Calculated properties

Task: estimate the DFT-PBEsol result for orthorhombic CoMnNiPt (space group Pmmm, #47).
Answer: energy of formation -0.12 eV/atom

Task: estimate the PBE+D3(BJ) result for trigonal NbSTe (space group P$\bar{3}$m1, #164).
Answer: density of states within about 0.2 eV of the Fermi level 0.610 states/eV per atom

Task: estimate the DFT-PBE result for orthorhombic CSnTaV (space group Pmm2, #25) (at a pressure of 10 GPa).
Answer: density of states within about 0.2 eV of the Fermi level 0.537 states/eV per atom

Task: estimate the PET-MAD-S 1.6 (machine-learned potential) result for monoclinic CHf$_3$N$_2$ (space group C2/m, #12).
Answer: volume 11.9 Å³/atom

Q: What does revTPSS give for monoclinic B$_2$InN$_7$Sc$_4$ (space group Cm, #8)?
A: The calculated smallest direct gap is 0.907 eV.

Q: What does PBE+U give for alpha-BiFeO$_3$?
A: The net moment is 0.00 μB/atom.
As measured, BiFeO3 (perovskite) has a saturation moment per atom of 0.01 μB (in a saturating field, 5 K, weak ferromagnetism of canted antiferromagnet, epitaxial film, SQUID magnetometry).

Task: estimate the GFN1-xTB (tight binding) result for monoclinic Ga$_2$O$_3$ (under biaxial strain of -0.75% in the (010) plane).
Answer: energy relative to the unstrained cell 0.965 meV/atom and mean in-plane stress, positive in tension -1.876 GPa

Q: What does DFT-r2SCAN give for trigonal B$_2$C$_2$HgLi (space group P$\bar{3}$m1, #164) (remark: doubtful: it includes the strain energy of another functional's geometry)?
A: The energy of formation is -0.05 eV/atom.

Task: estimate the DFT-r2SCAN result for trigonal CMoNTa (space group P3m1, #156).
Answer: density of states within about 0.2 eV of the Fermi level 0.252 states/eV per atom

Q: What does PET-OMat-S (machine-learned potential) give for rhombohedral Al$_3$CrO$_6$ (space group R3, #146) (at a pressure of 6 GPa)?
A: The volume is 8.9 Å³/atom.

Task: estimate the DFT-r2SCAN result for monoclinic Al$_6$AsN$_5$ (space group Cm, #8).
Answer: energy of formation -1.24 eV/atom

Task: estimate the DFT-r2SCAN result for a two-dimensional crystal of VReS₄ (uniaxial Δa/a_0 = +4.5% at fixed transverse dimensions, with a the shortest lattice vector).
Answer: calculated smallest direct gap 1.190 eV

Q: What does PET-OMat-S+D3(BJ) (machine-learned potential) give for tetragonal O$_5$TaV (space group I4mm, #107)?
A: The volume is 17.4 Å³/atom.
Experiment gives O5TaV (Pnma) a volume of 16.19 Å³/atom (diffraction).

Q: What does HSE06@PBE give for PbCl2-type Cl$_2$Sn?
A: The calculated band gap is 3.92 eV.
In the lab, it shows a band gap of 3.9 eV.

Q: What does DFT-r2SCAN give for cubic AuBiCu$_2$ (space group F$\bar{4}$3m, #216)?
A: The volume is 17.9 Å³/atom.

Task: estimate the DFT-PBEsol result for rhombohedral CNTi$_2$ (space group R$\bar{3}$m, #166) (+1.5% uniaxial strain parallel to [1$\bar{1}$00]).
Answer: density of states within about 0.2 eV of the Fermi level 0.341 states/eV per atom and mean Fermi velocity 5.834 10⁵ m/s

Task: estimate the DFT (LDA) result for trigonal CrCuSeTe (space group P3m1, #156) (-1.6% uniaxial strain parallel to [0001]).
Answer: density of states within about 0.2 eV of the Fermi level 0.252 states/eV per atom, mean Fermi velocity 3.599 10⁵ m/s, spin polarisation near the Fermi level 64.52 % and largest spin moment on one atom 3.209 μB

Q: What does PBE+D4 give for rhombohedral Bi$_2$Sb$_2$Se$_3$Te$_3$ (space group R3m, #160) (under biaxial strain of -2% in the (0001) plane)?
A: The energy relative to the unstrained cell is 6.202 meV/atom and the mean in-plane stress, positive in tension is -1.690 GPa.

Q: What does HSE06@PBE give for h-BN (under biaxial strain of -1.2% in the (0001) plane)?
A: The calculated band gap is 4.91 eV.
Measurements on unstrained BN (P63/mmc) find an optical gap of 5.96 eV (deep-UV photoluminescence).

Task: estimate the rigid-ion Morse (force field) result for trigonal CaO$_4$Zn$_3$ (space group P3m1, #156).
Answer: lowest optical phonon at the zone centre (negative if imaginary) 41.12 cm⁻¹

Task: estimate the DFT-HSE06 result for GeSb2Se2Te2 (space group I-4m2).
Answer: calculated band gap 0.00 eV

Q: What does PBEsol+D3 give for GaSb?
A: The shear modulus (Hill average) is 30.67 GPa, the Young's modulus (Hill average) is 76.73 GPa, the elastic constant C11 is 79.86 GPa, the elastic constant C12 is 37.04 GPa, the elastic constant C44 is 39.03 GPa and the Poisson's ratio (Hill average) is 0.251.
In the lab, GaSb (F-43m) shows a shear modulus of 34.2 GPa (isotropic average of measured elastic constants), a Young's modulus of 76 GPa (cubic, 298 K), a C11 of 88.4 GPa (at 298 K, from ultrasonic wave velocities), a C12 of 40.2 GPa (300 K), a C44 of 43.22 GPa (zinc blende, single crystal, 296 K, ultrasound) and a Poisson's ratio of 0.3 (sphalerite).

Q: What does DFT-PBEsol give for rhombohedral Ge$_2$SiZr (space group R3m, #160)?
A: The mean Fermi velocity is 2.030 10⁵ m/s.

Q: What does optB88-vdW give for monoclinic Li$_2$O$_3$Ti (space group C2/c, #15) (under biaxial strain of -0.8% in the (001) plane)?
A: The mean electron mass is 1.03 m_e.

Q: What does PBEsol+U give for trigonal CdMg$_3$S$_3$Se$_3$Zn$_2$ (space group P31m, #157) (+1.2% uniaxial strain parallel to [0001])?
A: The hole mass (harmonic mean over directions) is 0.362 m_e.

Q: What does GW (G0W0@PBE) give for monoclinic Al$_2$Ga$_3$InP$_6$ (space group Pm, #6) (+1% uniaxial strain parallel to [010])?
A: The calculated smallest direct gap is 2.177 eV.

Q: What does DFT-PBE give for monoclinic AlO$_6$Y$_3$ (space group Cm, #8)?
A: The mean electron mass is 0.48 m_e.

Task: estimate the MACE-MPA-0 (machine-learned potential) result for SnO2 (space group P3221) (remark: without LO-TO splitting).
Answer: top optical phonon 664 cm-1
Measurements on SnO2 (rutile, P42/mnm) find a highest zone-centre phonon of 782 cm⁻¹ (single crystal, B2g, Raman active).

Q: What does rigid-ion Morse (force field) give for rhombohedral AlCuO$_2$ (space group R3m, #160)?
A: The shear modulus (Hill average) is 45.81 GPa, the Young's modulus (Hill average) is 127.9 GPa, the elastic constant C11 is 313.5 GPa, the elastic constant C12 is 165.3 GPa, the elastic constant C13 is 147.1 GPa and the elastic constant C33 is 300.8 GPa.

Q: What does DFT-PBEsol give for cubic CrF$_3$Li (space group P2$_1$3, #198)?
A: The energy of formation is -2.41 eV/atom.

Task: estimate the SevenNet-l3i5 (machine-learned potential) result for KHgCl3 (space group Pm-3m).
Answer: lowest optical phonon at the zone centre (negative if imaginary) -41.19 cm⁻¹

Q: What does rev-vdW-DF2 give for tetragonal CdSe$_2$Sn (space group P4mm, #99)?
A: The volume is 27.2 Å³/atom.